crystal  space group  case  experiment  method  remark  result
pyrite-type SnN₂  -  -  -  LDA  -  minimum optical phonon frequency ω_min at the Γ point (imaginary modes negative) 150.4 cm⁻¹
Nb6Cr  C2/m  -  -  BEEF-vdW  -  V/N 17.3 Å³/atom
Cr₂MoRh₆Pt₃  C2/m  -  -  BLYP  doubtful: it includes the strain energy of another functional's geometry  E_form -0.15 eV atom⁻¹
GdRu2  Fd-3m  -  -  HSE06  not the ground state  DOS within ~0.2 eV of EF 0.568 states/eV per atom; near-EF spin polarization -25.75 %; largest local spin magnetic moment μ_spin 7.157 Bohr magnetons
CaRh₃InGe  P-6m2  -  -  r2SCAN  -  density 8.006 g/cm3; average nearest-neighbour interatomic distance 2.653 Å; unit-cell parameter a 5.767 Å; length of lattice vector c 3.862 Å; mean distance between the indium site and the 6 closest atoms 2.605 Å
Hg₂SiS₄  I-4  -  -  PBEsol  -  calculated band gap 1.22 eV
calcium bromide  Fm-3m  -  CaBr2 (Pnnm): formation enthalpy -682.8 kJ/mol  HSE06  -  E_form -2.19 eV atom⁻¹
CsKBr₂  R-3m  3 GPa  -  r2SCAN  -  minimum optical phonon frequency ω_min at the Γ point (imaginary modes negative) 78.01 cm⁻¹; mean clamped-ion dielectric constant 2.682; mean long-wavelength refractive index 1.638; ne − no 0.016
AsSeCl  P3m1  -  -  HSE06+D3  -  minimum optical phonon frequency ω_min at the Γ point (imaginary modes negative) 87.99 cm⁻¹
K₂BaMo₂O₈  R-3m  ε = +2% along [1-100], all other strain components zero  -  r2SCAN  -  minimum optical phonon frequency ω_min at the Γ point (imaginary modes negative) -31.79 cm⁻¹; mean clamped-ion dielectric constant 2.902; mean long-wavelength refractive index 1.704
Hg5Se4Te  R-3m  -  -  r2SCAN  -  V/N 24.5 Å³/atom
Sc₃AgZn₃Si₂  P-62m  -  -  r2SCAN  -  V/N 16.9 Å³/atom
CoRh₂Pd  I-4m2  -  -  PBEsol  -  second-order elastic constant C12 203.0 GPa; second-order elastic constant C13 181.7 GPa; second-order elastic constant C33 356.0 GPa; second-order elastic constant C44 149.7 GPa; largest local spin magnetic moment μ_spin 1.872 Bohr magnetons; VRH Poisson's ratio 0.292
AgAlSiS4  I-4  +1% biaxial strain in the (001) plane, other dimensions held  -  PBEsol  -  strain energy Es 1.114 meV atom⁻¹; average in-plane normal stress (+ tensile, − compressive) 0.821 GPa
BAl3P3As  Pm  -  -  GW (G0W0@HSE06)  -  calculated band gap 1.74 eV
GeSnO₄  Cc  -  -  HLE16  -  calculated band gap 3.51 eV
Ba₂AsCl  R-3m  -  -  LDA  -  second-order elastic constant C33 35.72 GPa; second-order elastic constant C44 24.24 GPa; VRH Poisson's ratio 0.264; longitudinal sound velocity vl (polycrystalline) 3.477 km s⁻¹; aggregate shear-wave velocity VS 1.969 km s⁻¹; θD^el 201.9 K
Y₁₀CuAu  I4/mmm  -  -  PET-OMat-S (machine-learned potential)  without LO-TO splitting  ω_max(Γ) 137 cm⁻¹
Na₂MgZnAs₂  P-4m2  -  -  r2SCAN  -  V/N 21.6 Å³/atom
TiNbRuAl5  P4/mmm  -  -  BEEF-vdW  -  V/N 15.6 Å³/atom
rhombohedral lanthanum gallate  R-3c  +3.6% equibiaxial strain in (0001)  -  AM05  -  strain energy Es 31.99 meV atom⁻¹; average in-plane normal stress (+ tensile, − compressive) 11.87 GPa
Zn2SnSiN4  I-4  -  -  r2SCAN  -  E_form -0.50 eV atom⁻¹
Ni₈Sn  I4/mmm  -  -  PBEsol+SOC  -  DOS within ~0.2 eV of EF 1.473 states/eV per atom; largest local spin magnetic moment μ_spin 0.356 Bohr magnetons; magnitude of the largest atomic orbital magnetic moment 0.028 Bohr magnetons
Sr₂NiCuSb₂  P-6m2  -1.2% equibiaxial strain in (0001)  -  r2SCAN  -  DOS within ~0.2 eV of EF 0.466 states/eV per atom; strain energy Es 3.546 meV atom⁻¹; average in-plane normal stress (+ tensile, − compressive) -1.982 GPa
Sr₂Ge₃Al₅  P-4m2  -  -  WC  -  V/N 22.1 Å³/atom
Cu3AlNi2  P3m1  -  -  PET-OMat-S (machine-learned potential)  -  Voigt–Reuss–Hill shear modulus 56.80 GPa; E_Hill 150.8 GPa; second-order elastic constant C11 213.6 GPa; second-order elastic constant C12 114.0 GPa; second-order elastic constant C13 95.56 GPa; second-order elastic constant C33 273.0 GPa
K2NiF4-type dicalcium silicate  -  +2% equibiaxial strain in (100)  unstrained Ca2SiO4 (P21/c): volume 12.33 Å³/atom (diffraction)  SOGGA  -  V/N 10.8 Å³/atom
Nb2NiSi2  Immm  -  -  MS-PBEl  -  DOS within ~0.2 eV of EF 0.274 states/eV per atom
Ag₂CdSiSSe₃  Cm  -  -  HSE06  -  E_form -0.49 eV atom⁻¹
GeSi₅N₈  F-43m  [111] axis strained uniaxially by -0.8%  -  RS-DDH  -  calculated Eg (direct) 5.125 eV
CaMnRhP₂  I-4m2  [100] axis strained uniaxially by -0.5%  -  LDA  -  V/N 14.6 Å³/atom
Ta₃VW₂C₃  P3m1  -  -  WC  -  DOS within ~0.2 eV of EF 0.412 states/eV per atom